Calculated properties

r2SCAN + SOC gives ordered Mg0.2Cd0.8Te (I-4m2, #119) a 600 K thermoelectric power (TEP) without doping of -742 μV/K.

r2SCAN meta-GGA gives B33 TiNi (Cmcm) a first (lowest) plasmon energy of 13.11 eV and a hyperbolic bandwidth of 0.00 eV.

r2SCAN meta-GGA predicts that Ti2PtAgAl2 (P-6m2, #187) has a principal EFG component V_zz at the Pt site of 16.2 ×10²¹ V/m² and a (V_xx − V_yy)/V_zz at the Pt site of 0.00.

GW (G₀W₀@r2SCAN) predicts that PtSnSe (Pca2_1, #29) has a calculated minimum direct band gap of 0.82 eV, a calculated E_gap with SO coupling of 0.58 eV and a calculated minimum direct band gap with spin-orbit coupling of 0.84 eV.

r2SCAN + SOC predicts that GaMoF6 (R-3) has an orbital contribution to the Mo magnetic moment with spins oriented along the c axis of -0.074 μ_B and a molybdenum orbital moment m_orb for S ∥ a of -0.076 μ_B.

r2SCAN meta-GGA gives the 197Au Mössbauer spectrum of NiAuAl (I4mm, #107) a ΔE_Q(Au) of -1.37 mm/s, a principal EFG component V_zz at the Au site of -13.0 ×10²¹ V/m² and a (V_xx − V_yy)/V_zz at the Au site of 0.00.

r2SCAN with HSE06 band edges gives Fe substituting for Zr (Fe_{Zr}) in cubic ZrOS a transition level ε(2+/3+) measured from the VBM of 0.07 eV.

HSE06 hybrid DFT predicts that Cr substituting for Si (Cr_{Si}) in melt-quenched amorphous SiN1.333 (⟨…⟩ over sites) (remark: this method missed its lab check in oxides; a learned potential made the glass) has a vertical CTL (+1 → 0) vs. VBM of 2.21 eV and an E_C − E_t, vertical transition +1 → 0 of 1.96 eV.

r2SCAN + SOC predicts that MnFeSn4 (I4/mcm, #140) has a magnetic anisotropy constant K of 0.45 MJ/m³ and a magnetic anisotropy ΔE of 0.17 meV per magnetic atom.

r2SCAN meta-GGA gives BiScIrO6 (P-31c, #163) a principal EFG component V_zz at the Ir site of 3.05 ×10²¹ V/m², a (V_xx − V_yy)/V_zz at the Ir site of 0.33, an absolute value of the nuclear quadrupole coupling constant of iridium of 60.1 MHz and a highest Ir NQR frequency of 30.6 MHz.

r2SCAN + SOC gives electrons as charge carriers in Li4Ba3Sb4 (Immm, #71) (remark: The undoped crystal's own electrons and holes change the coefficient by 10 μV/K or more up to 10²⁰ per cm³ at 300 K, up to 10²⁰ at 600 K and up to 10²⁰ at 900 K, and the second set's often at heavier doping and lower temperature too. Those values, of which some even have their sign reversed, hang on the overlap, and on giving electrons and holes the same relaxation time. r2SCAN can close a real gap. HSE06 gives these bands a gap of 0.02 eV) a thermopower at 300 K for a doping level of 1e+19 cm⁻³ of -1 μV/K.

r2SCAN meta-GGA predicts that Sr2PdPt (P4/mmm, #123) has a principal EFG component V_zz at the Pt site of -0.67 ×10²¹ V/m² and a (V_xx − V_yy)/V_zz at the Pt site of 0.00.

HSE06 hybrid DFT predicts that La3TaN4 (Pmn21) has a calculated minimum direct band gap of 0.51 eV and a calculated E_gap with SO coupling of 0.30 eV.

r2SCAN meta-GGA gives Na4BeAlSi4O12Cl (I-4) a per-axis rms displacement of Na atoms from equilibrium at 298 K of 0.122 Å, a per-axis rms displacement of Be atoms from equilibrium at 298 K of 0.082 Å, a per-axis rms displacement of Al atoms from equilibrium at 298 K of 0.075 Å, a per-axis rms displacement of Si atoms from equilibrium at 298 K of 0.072 Å, a per-axis rms displacement of O atoms from equilibrium at 298 K of 0.096 Å and a per-axis rms displacement of Cl atoms from equilibrium at 298 K of 0.142 Å.

r2SCAN meta-GGA gives Ni2AuAl (P4/mmm) a principal EFG component V_zz at the Au site of -14.2 ×10²¹ V/m² and a (V_xx − V_yy)/V_zz at the Au site of 0.00.

r2SCAN meta-GGA gives spinel FeCr2S4 (Fd-3m) a magnetic moment at the Fe site of -3.26 μ_B, a magnetic moment at the Cr site of 2.71 μ_B and a magnetic moment at the S site of -0.10 μ_B. As measured, it has an ordered moment of 3.69 μB (for Fe, 4 K, neutron powder diffraction) and an ordered moment of 2.64 μB (cubic spinel, for Cr, 4 K, neutron powder diffraction).

r2SCAN+U gives Fe(SO4)F (C2/c) (at 300 K) a lattice component of thermal conductivity (κ_l) of 5.0 W/mK, a phonon thermal conductivity of the isotopically pure crystal of 5.0 W/mK, a lattice thermal conductivity κ_L for 100 nm grains of 3.8 W/mK, a phonon thermal diffusivity D_ph of 2.1 mm²/s and a heat-capacity-weighted anharmonic phonon linewidth as a percentage of frequency of 2.2.

r2SCAN + SOC gives electrons in Bi3SeS3 (P21/m) (remark: The undoped crystal's own electrons and holes change the coefficient by 10 μV/K or more up to 10²¹ per cm³ at 300 K, up to 10²¹ at 600 K and up to 10²¹ at 900 K, and the second set's often at heavier doping and lower temperature too. Those values, of which some even have their sign reversed, hang on the overlap, and on giving electrons and holes the same relaxation time. r2SCAN can close a real gap. HSE06 gives these bands no gap) a thermopower at 300 K for a doping level of 1e+18 cm⁻³ of -2 μV/K and a thermopower at 300 K for a doping level of 1e+21 cm⁻³ of 2 μV/K.

r2SCAN + SOC predicts that Ni2Pt6Ge (C2/m) has a magnetic anisotropy constant K of 0.96 MJ/m³, a magnetic anisotropy ΔE of 0.39 meV per magnetic atom, a magnetocrystalline anisotropy field μ₀H_A of 9.8 T, a magnetic hardness parameter κ of 4.45 and an upper limit of the energy product of 12 kJ/m³.

r2SCAN + SOC predicts that Hf4Fe2In5 (P2/m, #10) has a magnetic anisotropy constant K of 0.47 MJ/m³ and a magnetic anisotropy ΔE of 0.32 meV per magnetic atom.

HSE06 + SOC gives p-type transport in Ba2ZnZrS5 (Cmc2_1, #36) a thermopower at 300 K for a doping level of 1e+21 cm⁻³ of 61 μV/K.

r2SCAN meta-GGA gives Zr2IrPt5 (Pbam) an absolute value of the nuclear quadrupole coupling constant of iridium of 107 MHz and a highest Ir NQR frequency of 54.6 MHz.

r2SCAN+rVV10 predicts that AuSiF6 (P-1) (at 300 K) has a single-grain lattice thermal conductivity κ_l (a axis, 100 nm grain) of 3.8 W/mK, a κ_L along b in a single 100 nm grain of 2.4 W/mK and a lattice contribution to the thermal conductivity along c within one grain of size 100 nm of 3.5 W/mK.

r2SCAN+rVV10 gives Cs2HgAlBr5 (I4mm, #107) an absolute value of the nuclear quadrupole coupling constant of mercury of 13.2 MHz and a highest Hg NQR frequency of 6.60 MHz.

r2SCAN + SOC predicts that V6MnNi (P4/mmm, #123) has an orbital contribution to the Mn magnetic moment with spins oriented along the c axis of 0.004 μ_B, an orbital contribution to the Ni magnetic moment with spins oriented along the c axis of 0.010 μ_B, a manganese orbital moment m_orb for S ∥ a of 0.005 μ_B and a nickel orbital moment m_orb for S ∥ a of 0.014 μ_B.

r2SCAN with HSE06 band edges gives P substituting for Si (P_{Si}) in Zn2SnSiN4 (Pmn2_1, #31) (in equilibrium with the host's decomposition products) a defect formation enthalpy with the Fermi energy at midgap of -0.08 eV.

HSE06 hybrid DFT predicts that Cl on O's site next to Hf on Al's site in alpha-Al2O3 (R-3c) (remark: shallow levels aren't counted) has a highest thermodynamically stable charge state of 2 e.

HSE06 hybrid DFT predicts that Ba substituting for Hf adjacent to C substituting for O (Ba_{Hf}–C_{O}) in m-HfO2 (remark: Ba_Hf–C_O(-1) is lower with its parts further apart) has a total magnetisation (charge state -1) of 1 μ_B.

r2SCAN meta-GGA gives Cu8O7 (I-4m2, #119) a per-axis rms displacement of Cu atoms from equilibrium at 0 K of 0.044 Å and a per-axis rms displacement of O atoms from equilibrium at 0 K of 0.056 Å.

r2SCAN + SOC gives holes in CaBi2Te4 (R-3m) (remark: The undoped crystal's own electrons and holes change the coefficient by 10 μV/K or more up to 10¹⁸ per cm³ at 300 K, up to 10¹⁹ at 600 K and up to 10²⁰ at 900 K, and the second set's often at heavier doping and lower temperature too. Those values, of which some even have their sign reversed, hang on the gap, and on giving electrons and holes the same relaxation time. r2SCAN usually makes a gap too narrow. HSE06 gives these bands a gap of 0.16 eV) a peak thermoelectric power factor per relaxation time at 900 K for a thermopower magnitude of 100 μV/K or more of 11 ×10¹⁰ W/(m K² s).

r2SCAN with HSE06 band edges predicts that Si on N's site in Hf2ON2 (I4/mmm) (in the growth that favours it most) has an E_f(q = +2, E_F = E_VBM) of 2.03 eV and an E_f(q = +1, E_F = E_VBM) of 4.36 eV.

r2SCAN meta-GGA predicts that BaMgPt2Zn (I-4m2) has a principal EFG component V_zz at the Pt site of -21.8 ×10²¹ V/m² and a (V_xx − V_yy)/V_zz at the Pt site of 0.60.